compound	symmetry	functional	remark	net moment [μB/atom]	observed
calcium indium antimonide (CaIn2Sb2)	P6_3/mmc	r2SCAN+rVV10	-	0.0	-
calcium scandium telluride (CaSc2Te4)	R-3m	r²SCAN	-	0.0	-
Ca-Cu-Ag compound CaCu4Ag	Cmmm	r²SCAN	-	0.0	-
Ca16AlGe15O48	P-1	r2SCANh	-	0.0	-
thallium fluoride (TlF)	Pbcm	r2SCAN+rVV10	-	0.0	-
Zn2AlO2N	Cmc2_1	r2SCAN+rVV10	-	0.0	-
ordered Bi2Te1.5Se1.5	R3m	r2SCAN+rVV10	-	0.0	-
beta-LaSc3(BO3)4	R32	HSE06	-	0.0	-
ordered Mg0.75Cd0.25O	P-43m	r2SCAN+rVV10	-	0.0	-
CrGeTe3	R-3	r²SCAN	the magnetic order is undecided	0.6	net moment 0.6 μB/atom (roughly, at 2 K, by SQUID magnetometry, on a single crystal)
Ta-Tc-Os compound Ta2TcOs	Fm-3m	r²SCAN	-	0.0	-
lithium scandium telluride (Li3Sc5Te8)	R-3m	r²SCAN	-	0.0	-
SiTe	R-3m	r2SCAN+rVV10	-	0.0	-
ordered AlSb0.5P0.5	I-42d	HSEsol	-	0.0	-
FeCr4Sn3(PO4)8	Cm	r2SCAN+U	the magnetic order is undecided	0.2	-
Pd-Au compound Pd2Au	C2/c	r²SCAN	the magnetic order is undecided	0.1	-
PbMg7Cd4Zn4S16	I-4	r2SCANh	-	0.0	-
LiAg26F27	Fm-3m	r²SCAN	-	0.0	-
2H-MoS2	P63/mmc	r2SCAN+D4	-	0.0	-
ScCrO3	Pnma	r2SCAN+U+rVV10	-	0.0	-
lanthanum yttrium molybdenum oxide (LaY15Mo16O48)	Cm	r2SCAN+U	-	0.0	-
zinc tungsten oxide (ZnWO4)	C2/m	r²SCAN	-	0.0	-
barium lead oxide (BaPb3O4)	P-62c	r²SCAN	-	0.0	-
copper scandium sulfide (CuScS2)	P3m1	r²SCAN	-	0.0	-